Simulation summary

inverse Heusler Ti2CoGa
functional: GGA-PBEsol
density of states within about 0.2 eV of the Fermi level: 0.897 states/eV per atom
mean Fermi velocity: 1.493 10⁵ m/s
spin polarisation near the Fermi level: 97.87 %
largest spin moment on one atom: 1.096 μB

Ti2NiGa (#123), on the lattice of Sc2NiGa
functional: WC
density of states within about 0.2 eV of the Fermi level: 1.364 states/eV per atom
mean Fermi velocity: 1.719 10⁵ m/s
spin polarisation near the Fermi level: 11.43 %
largest spin moment on one atom: 0.314 μB

BaPd2Sn (#166), on the lattice of BaRh2Sn
functional: GGA-PBEsol
density of states within about 0.2 eV of the Fermi level: 0.597 states/eV per atom
mean Fermi velocity: 5.887 10⁵ m/s

NbIr2 (#63)
functional: BEEF-vdW
density of states within about 0.2 eV of the Fermi level: 0.769 states/eV per atom

YZrSnC (#186)
functional: TPSS
density of states within about 0.2 eV of the Fermi level: 0.267 states/eV per atom

TiSnTaSe6 (P3m1), +1% biaxial strain in the (10-10) plane
functional: r2SCAN+D3(BJ)
density of states within about 0.2 eV of the Fermi level: 0.331 states/eV per atom
energy relative to the unstrained cell: 1.220 meV/atom
mean in-plane stress, positive in tension: 0.822 GPa

Ni2AgSb (#225)
functional: GGA-PBEsol
density of states within about 0.2 eV of the Fermi level: 0.562 states/eV per atom
mean Fermi velocity: 5.700 10⁵ m/s
shear modulus (Hill average): 32.30 GPa
Young's modulus (Hill average): 90.67 GPa
elastic constant C11: 173.7 GPa
elastic constant C12: 147.8 GPa

hexagonal diamond tin (#194), -1% biaxial strain in the (0001) plane
functional: PBEsol+SOC
density of states within about 0.2 eV of the Fermi level: 0.076 states/eV per atom

TaTi2Mo5 (#139)
functional: v2-sregTM
density of states within about 0.2 eV of the Fermi level: 1.103 states/eV per atom

NbMo5PtAl (#25)
functional: GGA-PBEsol
density of states within about 0.2 eV of the Fermi level: 0.864 states/eV per atom
shear modulus (Hill average): 118.4 GPa
Young's modulus (Hill average): 307.4 GPa
Poisson's ratio (Hill average): 0.298
longitudinal speed of sound in a polycrystal: 6.186 km/s
transverse speed of sound in a polycrystal: 3.320 km/s

InAl (Cmcm)
functional: DFT-LDA
remark: doubtful
density of states within about 0.2 eV of the Fermi level: 0.402 states/eV per atom

ScPt2Ag (#123)
functional: PBEsol+SOC
remark: doubtful
density of states within about 0.2 eV of the Fermi level: 0.321 states/eV per atom
mean Fermi velocity: 3.617 10⁵ m/s

Au3Ag (#25), at 3 GPa
functional: r2SCAN+SOC
density of states within about 0.2 eV of the Fermi level: 0.321 states/eV per atom
mean Fermi velocity: 10.30 10⁵ m/s

Ti3Ru4Ir (#166)
functional: HSE
density of states within about 0.2 eV of the Fermi level: 0.463 states/eV per atom

EuAg2GaGe (#107)
functional: r2SCAN+SOC
density of states within about 0.2 eV of the Fermi level: 1.046 states/eV per atom
largest spin moment on one atom: 6.409 μB
largest orbital moment on one atom, in size: 0.420 μB

Mg3YAu4 (#123)
functional: MS2
density of states within about 0.2 eV of the Fermi level: 0.407 states/eV per atom

Hf3TiCN3 (Pm-3m)
functional: r2SCAN+SOC
density of states within about 0.2 eV of the Fermi level: 0.356 states/eV per atom

MgTaRh2 (#139)
functional: vdW-DF-cx
density of states within about 0.2 eV of the Fermi level: 0.410 states/eV per atom
mean Fermi velocity: 4.888 10⁵ m/s

Ag4CdN2 (#166)
functional: r2SCAN+D4
density of states within about 0.2 eV of the Fermi level: 0.252 states/eV per atom

La3O2S (P-3m1)
functional: WC
density of states within about 0.2 eV of the Fermi level: 0.444 states/eV per atom

Hf3TaN (Pm-3m)
functional: GGA-PBEsol
density of states within about 0.2 eV of the Fermi level: 0.565 states/eV per atom
shear modulus (Hill average): 103.9 GPa
Young's modulus (Hill average): 261.6 GPa
elastic constant C11: 297.3 GPa
elastic constant C12: 122.9 GPa
elastic constant C44: 116.7 GPa

ZrAuAl2 (P4/mmm)
functional: OFR2
density of states within about 0.2 eV of the Fermi level: 0.394 states/eV per atom
mean Fermi velocity: 6.167 10⁵ m/s

LaPdCuZn (#160), -2.4% biaxial strain in the (11-20) plane
functional: GGA-PBEsol
density of states within about 0.2 eV of the Fermi level: 0.572 states/eV per atom
mean Fermi velocity: 4.945 10⁵ m/s
mean in-plane stress, positive in tension: -3.364 GPa

nickel monoboride (NiB) (#141)
functional: HSE
density of states within about 0.2 eV of the Fermi level: 0.415 states/eV per atom

LaNiZnGe2 (#119)
functional: HSE
density of states within about 0.2 eV of the Fermi level: 0.211 states/eV per atom

AlB2-type chromium diboride
functional: DFT-LDA
density of states within about 0.2 eV of the Fermi level: 0.836 states/eV per atom
mean Fermi velocity: 2.947 10⁵ m/s
largest spin moment on one atom: 0.000 μB
spin polarisation near the Fermi level: 48.85 %
lab value: ordered moment = 0.5 μB (for Cr, in a cycloidal order, by neutron scattering, on a very thin sample)

In3GaAs2Sb2 (#12)
functional: DFT-LDA
density of states within about 0.2 eV of the Fermi level: 0.532 states/eV per atom

HfPt2Au (#139), +1% biaxial strain in the (001) plane
functional: r2SCAN+D3(BJ)-ATM
density of states within about 0.2 eV of the Fermi level: 0.271 states/eV per atom
mean Fermi velocity: 7.222 10⁵ m/s
energy relative to the unstrained cell: 2.837 meV/atom
mean in-plane stress, positive in tension: 2.792 GPa

LaNi3Ag2 (#65)
functional: GGA-PBEsol
density of states within about 0.2 eV of the Fermi level: 0.636 states/eV per atom
shear modulus (Hill average): 53.87 GPa
Young's modulus (Hill average): 141.1 GPa
Drude plasma energy (mean over directions): 3.453 eV
resistivity times mean free path, ρλ (mean over directions): 15.12 10⁻¹⁶ Ω m²
Poisson's ratio (Hill average): 0.309

NbAuLi (#67), at 3 GPa
functional: WC
density of states within about 0.2 eV of the Fermi level: 0.486 states/eV per atom

Ag7Cu (#225), on the lattice of Pt7Cu
functional: HSE
density of states within about 0.2 eV of the Fermi level: 0.229 states/eV per atom

Mn2Ge (#194)
functional: PBEsol+SOC
density of states within about 0.2 eV of the Fermi level: 0.938 states/eV per atom
largest spin moment on one atom: 2.203 μB
largest orbital moment on one atom, in size: 0.044 μB